DFT results

When ordered YSn$_{0.5}$Ge$_{0.5}$ (space group Amm2, no. 38) (1 + 1 superlattice) is calculated with PET-MAD-S 1.6 (machine-learned potential), the shear modulus (Hill average) is 44.79 GPa, the Young's modulus (Hill average) is 109.5 GPa, the highest zone-centre vibration of the computed cell is 189.6 cm⁻¹, the Poisson's ratio (Hill average) is 0.223, the longitudinal speed of sound in a polycrystal is 4.559 km/s and the transverse speed of sound in a polycrystal is 2.723 km/s.
We ran DFT-PBEsol on WLaN$_{2}$ (space group P4/mmm, no. 123) and found that its density of states within about 0.4 eV of the Fermi level is 0.333 states/eV per atom, its shear modulus (Hill average) is 129.1 GPa, its Young's modulus (Hill average) is 319.8 GPa, its elastic constant C11 is 605.9 GPa, its elastic constant C12 is 154.5 GPa and its elastic constant C13 is 94.25 GPa.
We ran DFT-PBEsol on CdFe$_{3}$ (space group Pm$\bar{3}$n, no. 223) and found that its density is 8.812 g/cm³, its mean distance to the nearest neighbour is 2.432 Å, its lattice constant a is 4.725 Å and its mean distance from Cd to its 12 nearest neighbours is 2.642 Å.
When NiFeZrHf (space group Amm2, no. 38) is calculated with DFT (r2SCAN), the density of states within about 0.4 eV of the Fermi level is 0.817 states/eV per atom.
We ran HSE12s on YSiGe (space group P6/mmm, no. 191) (4 + 4 superlattice) and found that its calculated band gap is 0.00 eV.
We ran hybrid DFT (HSE06) on AgKRbP (space group Ama2, no. 40) (remark: doubtful: two programs disagree under PBEsol) and found that its hole mass (harmonic mean over directions) is 2.068 m_e.
We ran DFT (LDA) on chalcopyrite MgSiAs$_{2}$ (space group I$\bar{4}$2d, no. 122) (remark: doubtful: it includes the strain energy of another functional's geometry) and found that its formation energy is -0.29 eV/atom.
When Ga$_{4}$AsPSb$_{2}$ (space group C2/m, no. 12) (1 + 1 superlattice) is calculated with DFT (LDA) (remark: doubtful: it includes the strain energy of another functional's geometry), the formation energy is -0.03 eV/atom.
When InS (space group Fm$\bar{3}$m, no. 225) is calculated with HSE12s, the volume is 22.2 Å³/atom. When InS (Pnnm) is measured, the volume is 23.29 Å³/atom (diffraction).
We ran DFT (LDA) on CuNi (space group P-6m2) (1 + 1 superlattice) and found that its volume is 10.4 Å³/atom.
We ran r2SCAN+D3(BJ) on a sheet of Ni3GeTe2 (two layers, parallel, Te over Ge) and found that its lattice constant a is 3.898 Å, its mean distance to the nearest neighbour is 2.459 Å, its height between the outermost atoms is 13.40 Å and its spacing of the two layers' centres is 8.250 Å.
When SnCoMn$_{2}$ (space group F$\bar{4}$3m, no. 216) is calculated with MACE-MPA-0 (machine-learned potential), the formation energy is 0.03 eV/atom.
We ran DFT (r2SCAN) on ordered Nb$_{2}$Se$_{1.5}$S$_{1.5}$ (space group Pm, no. 6) (1 + 1 superlattice) (remark: doubtful: the cell's symmetry or starting geometry may have kept it from a lower structure) and found that its mean distance from S to its 3 nearest neighbours is 2.509 Å.
We ran RPA@r2SCAN on VSr$_{2}$O$_{3}$ (space group P$\bar{3}$m1, no. 164) (remark: not the ground state) and found that its formation energy is -2.58 eV/atom.
When MoNbTaZrS$_{8}$ (space group Cm, no. 8) (1 + 1 superlattice) is calculated with r2SCAN+D3(BJ), the density is 5.024 g/cm³, the mean distance to the nearest neighbour is 2.458 Å, the lattice constant a is 25.09 Å, the lattice constant b is 3.346 Å, the lattice constant c is 5.806 Å and the β of the conventional cell is 103.3 °.
When CdCsBr$_{3}$ (space group P6$_{3}$/mmc, no. 194) is calculated with r2SCAN+rVV10, the volume is 33.6 Å³/atom. When CdCsBr3 (P63mc) is measured, the volume is 34.87 Å³/atom (293 K, diffraction).